First-principles data

DFT-PBE predicts that substitutional Bi on the Mg site (Bi_Mg) in ordered Mg2Si0.5Ge0.5 in P4/mmm, No. 123 (1 out of 16) has a lattice constant a of 4.558 Å, a lattice constant c of 6.458 Å, a mean distance from the doped site to its 4 nearest neighbours of 2.896 Å and a change in volume per atom of 3.052 %.
optB88-vdW gives a neutral Cu-on-Sn antisite in SnCuO2 in P4mm (32-atom cell) (remark: doubtful: the average over energy may be far from the value at the Fermi level itself, and can even change the other way) a density of states within about 0.4 eV of the Fermi level of 0.439 states/eV per atom.
DFT-PBEsol predicts that substitutional Pt on the Co site (Pt_Co) in CoSb3 in Im-3, No. 204 (1 out of 8) (remark: doubtful) has a net spin moment of the cell of 0.235 μB and a largest spin moment on one atom of 0.036 μB.
rSCAN gives ordered Ga0.4Al0.6 in Immm, No. 71 a density of states within about 0.2 eV of the Fermi level of 0.368 states/eV per atom.
DFT (LDA) predicts that a neutral Ge self-interstitial (Ge_i) in TiPtGe in I-4m2, No. 119 (+0.8% biaxial strain in the (001) plane of the ordered structure, 24-atom supercell) has a net spin moment of the cell of 0.006 μB and a largest spin moment on one atom of 0.001 μB.
DFT (r2SCAN) gives CoNi3Si8 in Cmmm, No. 65 a density of states within about 0.4 eV of the Fermi level of 0.160 states/eV per atom.
DFT (LDA) gives ordered Ge0.25Si0.75(100) surface in C2/m, No. 12 (12.6 Å layer with hydrogen surface passivation) an ionization potential of 4.76 eV.
DFT-PBE predicts that Y2ClF(11-20) surface in R3m, No. 160 (3.7 Å slab) has a mean distance to the nearest neighbour of 2.420 Å, a distance between the film's outermost nuclei of 3.301 Å and a shortest distance between two atoms of 2.156 Å.
DFT (LDA) gives ScVGe4(110) surface in F222, No. 22 (4.3 Å slab) (remark: doubtful: it includes the strain energy of another functional's geometry) a surface energy of 1.23 J/m².
DFT-PBEsol predicts that LiCuO2(100) surface in C2/m, No. 12 (10.0 Å slab) has an electron affinity of 5.80 eV.
DFT-PBEsol predicts that the (110) surface of Sc3In2N5 in I4/mmm (9.2 Å film) has an ionization potential of 4.11 eV.
DFT (LDA) predicts that the (100) surface of In3GaTe2Se2 in C2 (4.1 Å film) has an electron affinity of 4.13 eV.
PET-MAD-S 1.6 (machine-learned potential) predicts that KSbO3(11-20) surface in R-3, No. 148 (5.4 Å slab) has a surface energy of 0.75 J/m².
PBE+D3(BJ) predicts that substitutional P on the S site (P_S) (next to 3 W) in NbWS4 in P-6m2, No. 187 (1 out of 16) has a substitution energy of 1.84 eV.
SCAN predicts that a neutral Sn-site vacancy (V_Sn) in SnCdSeTe in R3m, No. 160 (28-atom host supercell, chemical potentials taken from the elemental phases) (remark: doubtful: it includes the strain energy of another functional's geometry) has a formation energy of 0.44 eV.
DFT-PBEsol gives HfZrTiN3(010) surface in Imm2, No. 44 (4.4 Å slab) a work function of 2.66 eV.
PET-OMat-S (machine-learned potential) gives substitutional Si on the As site (Si_As) in Ga3AsSb2 in I-4m2, No. 119 (1 out of 5) a substitution energy of 0.84 eV.
PET-OMAD-S+D3(BJ) (machine-learned potential) predicts that Zr3TiSe8 in Pmm2 has a volume of 22.6 Å³ per atom.
DFT-PBE predicts that P substituting for Te (3-fold site) in a sheet of Sb2SeTe2 (1 in 14) (remark: doubtful: it includes the strain energy of another functional's geometry) has a substitution energy of 1.09 eV.
DFT-PBEsol predicts that substitutional Fe on the Ni site (Fe_Ni) in ZrNi2 in Fd-3m, No. 227 (6.25% Fe doping) has a lattice constant a of 6.867 Å, a mean distance from the doped site to its 6 nearest neighbours of 2.427 Å and a change in volume per atom of -0.208 %.
DFT-PBEsol predicts that LiFeN in P63mc has a bulk modulus of 108 GPa.
r2SCAN+D3(BJ)-ATM predicts that the (11-20) surface of CdHgBe2S4 in P3m1 (5.6 Å film) (remark: doubtful: it includes the strain energy of another functional's geometry) has a surface energy of 0.34 J/m².
DFT (r2SCAN) predicts that the (111) surface of L12 TaIr3 in Pm-3m (4.5 Å film) (remark: doubtful: it includes the strain energy of another functional's geometry) has a surface energy of 2.73 J/m².
DFT (r2SCAN) predicts that NaYS2 in R-3m, No. 166 has a calculated band gap of 2.71 eV. In experiments on NaYS2 (R-3m), the band gap is 4.01 eV (doped, band edge in photoluminescence excitation).